formula & space group & functional & calculated minimum direct energy gap [eV] & lab value \\
\hline
Li2BeF4 & Fd-3m & HSE06 & 11.54 & - \\
ScHS & P-6m2 & HSE06 & 1.70 & - \\
Br$_2$IW & Cmcm, no. 63 & r2SCAN+U & 3.15 & - \\
AsIn$_2$Sb & P$\bar{4}$m2, no. 115 & HSE06 & 0.14 & InAs0.50Sb0.50 (alloy, zinc blende, F-43m): band gap 0.11 eV (film, 5 K, magneto-infrared transmission) \\
Cu2AuTaTe4 & P-42m & HSE06 & 2.12 & - \\
CuF$_8$Mn$_2$Na & P$\bar{1}$, no. 2 & r2SCAN+U & 0.87 & - \\
sodium orthoborate & Cmc2$_1$, no. 36 & HSE06 & 5.29 & - \\
AcBr$_6$Cs$_2$Li & Fm$\bar{3}$m, no. 225 & HSE06 & 5.55 & - \\